First-principles data

1. MnSe (P-3m1), +1% biaxial strain in the (0001) plane: HSE06 calculated smallest direct gap 2.749 eV, largest spin moment on one atom 4.430 μB, median energy of the optical transitions 6.325 eV; vs measured: MnSe (F-43m): band gap = 3.4 eV (film)
2. Hf3Zr3PtSb2 (P-62m, hexagonal), (11-20) in-plane biaxial strain of +0.5%: PBEsol density of states within about 0.2 eV of the Fermi level 0.616 states/eV per atom, energy relative to the unstrained cell 0.757 meV/atom, mean in-plane stress, positive in tension 1.111 GPa
3. C32H22CuN8O4S4 (P1, triclinic): r2SCAN+D3(BJ) (remark: doubtful) hole mass (harmonic mean over directions) 3.926 m_e
4. Pb3CdSeTe3 (Cm, monoclinic): r2SCAN hole mass (harmonic mean over directions) 0.272 m_e
5. Sb4SSe5 (C2/m, monoclinic), (001) in-plane biaxial strain of -2.4%: r2SCAN lattice constant a 17.95 Å, lattice constant b 3.953 Å, lattice constant c 8.140 Å, density 5.366 g/cm³, mean distance to the nearest neighbour 2.662 Å, shortest distance from Se to its first shell of neighbours 2.569 Å
6. Cd3Be2S3Te2 (I-4m2, tetragonal): PBEsol elastic constant C33 89.55 GPa, elastic constant C44 29.07 GPa, Poisson's ratio (Hill average) 0.330, longitudinal speed of sound in a polycrystal 4.283 km/s, transverse speed of sound in a polycrystal 2.159 km/s, elastic Debye temperature 251.5 K
7. CaMg2AgSi (I4mm), on the lattice of BaMg2AgSi: r2SCAN density of states within about 0.2 eV of the Fermi level 0.413 states/eV per atom
8. sodium hexafluorotitanate (P-31m, trigonal), cell parameters taken from Ag2TiF6: PET-MAD-S 1.6+D3(BJ) (machine-learned potential) bulk modulus 23 GPa
9. Ga2RuIr (Fm-3m): TASK (remark: doubtful) mean Fermi velocity 9.862 10⁵ m/s
10. ZnIn5 (Cmmm): PBEsol (remark: without LO-TO splitting) highest zone-center phonon 120 cm⁻¹
11. Rh3Te4 (R-3m, rhombohedral): rev-vdW-DF2 volume 22.9 Å³ per atom
12. Y4In2O (P2_1/m, monoclinic), +2% biaxial strain in (001), no Poisson relaxation: MACE-MPA-0 (machine-learned potential) energy relative to the unstrained cell 6.870 meV/atom, mean in-plane stress, positive in tension 2.008 GPa
13. La2Fe2SiGe3 (P-1, triclinic): r2SCAN formation energy -0.44 eV per atom
14. CdPbPSb (I2_12_12_1, orthorhombic), cell parameters taken from CdPbAsSb: OFR2 calculated band gap 0.00 eV
15. vanadium carbide (P6_3/mmc, hexagonal), wurtzite input cell: PBEsol volume 10.3 Å³ per atom; vs measured: VC (Fm-3m): volume = 9.14 Å³/atom (diffraction)
16. Cu2In2O2SSe (P4mm, tetragonal), cell parameters taken from Cu2Bi2O2SSe: r2SCAN+D4 calculated band gap 0.00 eV
17. nickel oxide (Pm-3m, cubic): rigid-ion Morse (force field) (remark: not the ground state) volume 8.6 Å³ per atom; vs measured: NiO (Fm-3m): volume = 9.11 Å³/atom (diffraction)
18. Cs2FeF6 (P-3m1, trigonal), spin polarization neglected: TM density of states within about 0.4 eV of the Fermi level 0.925 states/eV per atom
19. Pt5NiZn4 (P4/mmm, tetragonal): SCAN formation energy -0.54 eV per atom
20. delafossite copper aluminum oxide (R-3m, rhombohedral), +1% [0001] uniaxial strain: PBEsol volume 10.1 Å³ per atom; vs measured: unstrained CuAlO2 (R-3m): volume = 10.04 Å³/atom (diffraction)
21. TiWMoCo (Imm2, orthorhombic): vdW-DF-cx density of states within about 0.2 eV of the Fermi level 0.991 states/eV per atom, mean Fermi velocity 3.157 10⁵ m/s, spin polarisation near the Fermi level 11.61 %, largest spin moment on one atom 1.086 μB
22. InGa3Al3As7 (R3m): GFN1-xTB (tight binding) volume 23.2 Å³ per atom
23. Al6NP4As (P3m1, trigonal): MS1 median energy of the optical transitions 5.527 eV
24. MgZr2Pt9 (P4/mmm, tetragonal): EAM (force field) volume 16.9 Å³ per atom